DFT results

MoSnSi in P3212, -3% biaxial strain in the (0001) plane by GGA-PBEsol (remark: without LO-TO splitting) → highest optical phonon frequency at Γ 346 cm^-1
CuAuSn in I4/mmm, -4.5% biaxial strain in the (110) plane by GGA-PBE → lattice constant a 4.253 Å, lattice constant c 12.37 Å, D_calc 11.34 g/cm^3, mean nearest-neighbour (NN) spacing 2.679 Å, shortest bond length from Cu to its first coordination sphere 2.656 Å, longest Cu–X distance (X = first-shell neighbor) 3.188 Å
L12 Pd3Sn by GGA-PBEsol → mean atomic volume 15.7 Å^3/atom; vs lab value: volume = 15.71 Å³/atom (diffraction)
Bi2S3 (bismuth trisulfide), 2D form, -2% biaxial strain in its plane by PET-OMat-S (machine-learned potential) → lowest zone-center optical phonon frequency (negative if imaginary) 31.11 cm^-1
Ag11CuSn4 in Fmm2, +1.5% biaxial strain in the (010) plane by PET-OMAD-S (machine-learned potential) → energy difference ΔE with respect to the unstrained lattice 2.864 meV atom⁻¹, mean biaxial stress (tension positive) 1.711 GPa
RbInH4 in I-4m2 by r2SCAN+rVV10 → calculated VBM–CBM gap 3.85 eV
HfTiV2O8 in Cm, -1.2% biaxial strain in the (010) plane by GGA-PBEsol → mean atomic volume 11.6 Å^3/atom
Hf2ZrSe6 in P-3m1, +2.4% biaxial strain in the (0001) plane, other dimensions held by PBE0 → calculated VBM–CBM gap 1.63 eV
WSSe, sheet by GGA-PBE → lowest zone-center optical phonon frequency (negative if imaginary) 198.0 cm^-1
NbZrTaS6 in P3m1 by GGA-PBE → electronic density of states near the Fermi level (within about 0.2 eV) 0.294 states/eV per atom
thortveitite-type cadmium diarsenate in C2/m by PET-MAD-S 1.6 (machine-learned potential) → Voigt–Reuss–Hill shear modulus 37.62 GPa, isotropic Young's modulus in the Voigt–Reuss–Hill (VRH) scheme 100.7 GPa, Poisson's ratio (Hill) 0.339, longitudinal sound velocity v_l (polycrystalline) 5.371 km/s, speed of sound (shear waves, polycrystal) 2.651 km/s, θ_D from the mean sound velocity 370.1 K
AlAs (aluminium arsenide) in Fm-3m, on the lattice of SnAs by GGA-PBEsol → electronic density of states near the Fermi level (within about 0.2 eV) 0.655 states/eV per atom, mean Fermi speed 6.530 10⁵ m/s
VS2 (vanadium(IV) sulfide), 2D form by GGA-PBE (remark: doubtful) → net magnetization 0.09 μB per atom
InS (indium(II) sulfide) in P63/mmc, on the lattice of InSe by PET-OMat-S+D3(BJ) (machine-learned potential) → lowest zone-center optical phonon frequency (negative if imaginary) 15.33 cm^-1
Sn2Si3Ge5 in R3m, -0.75% uniaxial strain along [0001] by PET-OMAD-S (machine-learned potential) → mean atomic volume 23.9 Å^3/atom
V2PAsS6 in Cm by WC (remark: doubtful: it includes the strain energy of another functional's geometry) → E_form -0.66 eV/atom
Mg6S3Se2Te in P4/mmm by SevenNet-l3i5 (machine-learned potential) → elastic tensor component C44 36.79 GPa
Ag5PS4Cl2 in Amm2 by PBE0@PBE → calculated VBM–CBM gap 3.33 eV; vs lab value: optical gap = 2.71 eV (at room temperature, by diffuse reflectance)
wurtzite indium(III) phosphide by GGA-PBE → elastic tensor component C33 120.2 GPa, elastic tensor component C44 25.93 GPa
In (indium metal) in I41/amd by r²SCAN (remark: doubtful) → D_calc 6.941 g/cm^3; vs lab value: In (I4/mmm): density = 7.36 g/cm³ (273 K)
HfTiN2 in Pmmn by PET-MAD-S 1.6 (machine-learned potential) → mean atomic volume 10.5 Å^3/atom
Li2Cu2TeO6 in C2/m by GGA-PBEsol → mean atomic volume 10.8 Å^3/atom
Cu2In2Bi in P3m1 by PET-OMat-S (machine-learned potential) → Voigt–Reuss–Hill shear modulus 10.50 GPa, isotropic Young's modulus in the Voigt–Reuss–Hill (VRH) scheme 29.72 GPa, elastic tensor component C11 73.12 GPa, elastic tensor component C12 57.31 GPa, elastic tensor component C13 47.96 GPa, elastic tensor component C33 73.04 GPa
L12 CuNi3, at 8 GPa by GGA-PBE (remark: doubtful) → net magnetization 0.38 μB per atom
WMoO6, 2D form, +0.8% biaxial strain in its plane by HSE06@PBE → calculated min. direct gap 4.192 eV
ErCo4Si in P-6m2 by GGA-PBE → net magnetization 1.15 μB per atom
MoVSe4 in P-6m2, on the lattice of MoVS4 by rev-vdW-DF2 → net magnetization 0.06 μB per atom
MgMn4O8 in F-43m by SCAN → net magnetization 0.77 μB per atom
chalcopyrite BeGeP2, -1.5% uniaxial strain along [001] by PET-OMat-S (machine-learned potential) → energy difference ΔE with respect to the unstrained lattice 1.396 meV atom⁻¹, axial stress under uniaxial loading (tensile positive) -1.699 GPa
RbAgI2 in P-3m1 by r²SCAN → calculated VBM–CBM gap 2.76 eV
Hg6TeS2Se3 in C2 by Stillinger-Weber (force field) → lowest zone-center optical phonon frequency (negative if imaginary) 52.60 cm^-1
InTe (indium(II) telluride), 2D form by PBE+D4 → conduction-band effective mass 0.14 mₑ